LiBaTiH6 in F-43m / HSE / calculated band gap 0.00 eV
Nb4MnS8 in P6_3/mmc, no. 194 / HSEsol (remark: not the ground state) / calculated band gap 0.00 eV
KInClBr in P4mm, no. 99, +2% biaxial strain in the (100) plane / HSE / calculated band gap 3.36 eV
Pb3HfZr2O9 in P4/mmm, on the lattice of Ba3HfZr2O9 / HSE06@PBE / calculated band gap 3.34 eV
BaCaNb2O6 in P4/mmm, +1.5% uniaxial strain along [100] / r²SCAN / calculated band gap 0.00 eV
ScBAl2N4 in P3m1, no. 156 / DFT-LDA / calculated band gap 1.95 eV
HfSiS in P4/nmm, no. 129, +2% biaxial strain in the (001) plane, other dimensions held / mBJ / calculated band gap 0.23 eV; vs observed: unstrained HfSiS (PbFCl-type tetragonal, P4/nmm): band gap 0 eV (metallic, no gap)
AlBN2 in Cmm2, no. 35 / HSE06@PBE / calculated band gap 3.51 eV